First-principles data

compound  symmetry  system  method  result  lab value
antiperovskite MgCNi3  -  -  r2SCAN meta-GGA  electronic DOS in a window of about ±0.2 eV centered on the Fermi energy 0.840 states/eV per atom; unscreened plasma energy averaged over polarisation directions 3.473 eV; ρ × λ (directional average) 11.01 10⁻¹⁶ Ω m²  plasma energy = 2.11 eV (polycrystal, 300 K, Drude-Lorentz fit to infrared conductivity)
hexagonal ZnS  -  -  DFT (PBEsol)  volume 19.2 Å^3/atom  volume = 19.81 Å³/atom (diffraction)
monoclinic ZrO2  P21/c  -  DFT (PBE)  volume 12.0 Å^3/atom  volume = 11.70 Å³/atom (diffraction)
hcp Mg  P63/mmc  -3% biaxial strain in the (0001) plane  DFT (PBE)  basal-plane ρλ 10.38 10⁻¹⁶ Ω m²; ρ0λ along c 8.282 10⁻¹⁶ Ω m²; average in-plane stress (tensile positive) -1.764 GPa  -